Calculated properties

Task: estimate the PET-OMAD-S (machine-learned potential) result for InGa₂AlSb₄ (space group Pmm2) (-0.5% uniaxial strain along [100]).
Answer: mean atomic volume 30.0 Å^3/atom

Task: estimate the DFT (PBE) result for CuInSSe (space group R3m) (-1% uniaxial strain along [11-20]).
Answer: lattice parameter c 20.15 Å, crystallographic density D_x 5.133 g/cm³, ⟨d_NN⟩ 2.440 Å, shortest Se nearest-neighbour distance 2.659 Å, longest Se bond length in the first coordination shell 2.675 Å and mean strain normal to the load axis 0.307 %

Task: estimate the DFT (PBE) result for PtNiGeSi (space group Pm) (-1% biaxial strain in the (010) plane).
Answer: mean atomic volume 14.5 Å^3/atom

Task: estimate the r²SCAN+D3(BJ) result for CdSn₃O₄ (space group Pmm2) (at 1.5 GPa).
Answer: lattice constant a 3.728 Å, length of lattice vector b 7.657 Å, lattice parameter c 4.555 Å, crystallographic density D_x 6.801 g/cm³, ⟨d_NN⟩ 2.163 Å and shortest Cd nearest-neighbour distance 2.219 Å

Q: What does HSE06@PBE give for cubic double perovskite Ba₂BiTaO₆?
A: The theoretical E_g is 3.86 eV.
Experiment gives Ba2BiTaO6 (R-3) a band gap of 3.2 eV (film, 40 nm, optical absorption).

Task: estimate the PET-OMAD-S (machine-learned potential) result for a sheet of C (+4.8% uniaxial strain in its plane, at right angles to a shortest lattice vector, other dimensions held) (remark: without LO-TO splitting).
Answer: top zone-centre optical mode 1471 1/cm

Q: What does DFT (PBE) give for MoPb₂ (space group P6₂22)?
A: The ΔH_f is 0.72 eV/atom.

Task: estimate the DFT (PBEsol) result for Zr₃C (space group R3̄c) (on the lattice of Zr3O).
Answer: D(E_F) 0.856 states/eV per atom

Task: estimate the DFT (PBE) result for K₂CuSb (space group Cmcm).
Answer: m_e* 0.42 m₀

Q: What does revTPSS give for Bi₂O₃ (space group Fd3̄m)?
A: The theoretical minimum vertical band gap is 2.718 eV.
As measured, Bi2O3 (β, tetragonal, P-421c) has a band gap of 2.58 eV.

Task: estimate the DFT (r2SCAN) result for moganite (SiO₂) (space group C2/c).
Answer: hole conductivity effective mass (directional harmonic mean) 3.081 m₀

Task: estimate the DFT (PBE) result for Sn₃Bi₂ (space group Pn3̄m) (remark: doubtful: it includes the strain energy of another functional's geometry).
Answer: ΔH_f 0.24 eV/atom

Q: What does DFT (PBE) give for GaAl₃N₄ (space group R3̄m)?
A: The lattice constant a is 2.914 Å, the lattice parameter c is 28.58 Å, the crystallographic density D_x is 4.900 g/cm³, the ⟨d_NN⟩ is 2.051 Å, the shortest Al nearest-neighbour distance is 2.038 Å and the longest Al bond length in the first coordination shell is 2.051 Å.

Task: estimate the r²SCAN+rVV10 result for NbPtS₂Se₂ (space group P3m1).
Answer: D(E) averaged from about 0.2 eV below to about 0.2 eV above E_F 0.395 states/eV per atom

Q: What does DFT (r2SCAN) give for BaSr₂Sn₃O₉ (space group P4/mmm) (+2.4% uniaxial strain along [110])?
A: The lattice constant a is 4.126 Å, the lattice parameter c is 12.21 Å, the crystallographic density D_x is 6.495 g/cm³, the ⟨d_NN⟩ is 2.211 Å, the shortest Sr nearest-neighbour distance is 2.871 Å and the longest Sr bond length in the first coordination shell is 2.961 Å.

Task: estimate the revPBE result for TaNbAl₄ (space group P2).
Answer: D(E) averaged from about 0.4 eV below to about 0.4 eV above E_F 0.589 states/eV per atom

Q: What does HSE06@PBE give for Ge₃Sn₃N₈ (space group P6̄) (+2.4% biaxial strain in the (0001) plane)?
A: The theoretical E_g is 1.33 eV.

Q: What does DFT (PBE) give for rhombohedral Bi (space group R-3m)?
A: The K_0 is 29 GPa.
Experiment gives it a bulk modulus of 31.5 GPa (298 K, isothermal).

Task: estimate the DFT (r2SCAN) result for Sn₃Si₇ (space group R3m) (-3% biaxial strain in the (0001) plane) (remark: doubtful).
Answer: D(E) averaged from about 0.2 eV below to about 0.2 eV above E_F 0.087 states/eV per atom

Q: What does GW (G0W0 from PBEsol) give for BaTiO2S (space group Pm) (-2.4% uniaxial strain along [010])?
A: The theoretical minimum vertical band gap is 3.417 eV.

Q: What does DFT (PBE) give for InAl₂P₃ (space group Pmm2) (+3% uniaxial strain along [010])?
A: The elastic strain energy is 6.641 meV atom⁻¹ and the tension-positive uniaxial stress is 3.129 GPa.

Q: What does SevenNet-l3i5 (machine-learned potential) give for Cd₃ZnSn₂O₈ (space group Pm)?
A: The min. optical phonon freq. at Γ (imag. as negative) is 54.79 1/cm.

Task: estimate the DFT (PBE) result for TaVN₂ (space group P6̄).
Answer: mean atomic volume 10.6 Å^3/atom

Q: What does DFT-LDA give for Mg3HgO4 (space group Cm)?
A: The mean atomic volume is 12.9 Å^3/atom.

Task: estimate the PET-OMAD-S (machine-learned potential) result for zinc-blende CdS (space group F-43m).
Answer: ΔH_f -0.63 eV/atom
When it is measured, the formation enthalpy is -148 kJ/mol, or -0.765 eV per atom (give or take 0.022, at 298 K, by oxide melt solution calorimetry).

Task: estimate the DFT (PBEsol) result for BaB6 (space group Pm-3m) (remark: without LO-TO splitting).
Answer: top zone-centre optical mode 1131 1/cm

Q: What does DFT (PBE) give for Mo₂CrN₃ (space group R3̄c) (remark: doubtful: it includes the strain energy of another functional's geometry)?
A: The total-energy difference E − E(ordered R3̄) is 13.74 meV atom⁻¹.

Task: estimate the DFT-LDA result for ZnSiO3 (space group C2/m).
Answer: m_e* 0.38 m₀

Q: What does DFT-LDA give for Ruddlesden-Popper Sr2HfO4 (space group I4/mmm)?
A: The theoretical E_g is 3.56 eV.

Q: What does MACE-MPA-0 (machine-learned potential) give for Mo₂RhPt (space group Pmm2)?
A: The mean atomic volume is 15.0 Å^3/atom.

Q: What does PBE0@PBE give for a sheet of In5GaSe6 (-0.75% biaxial strain in its plane)?
A: The theoretical E_g is 2.97 eV.

Task: estimate the DFT (PBEsol) result for Ti6MgAlC2 (space group P4/mmm).
Answer: min. optical phonon freq. at Γ (imag. as negative) 166.2 1/cm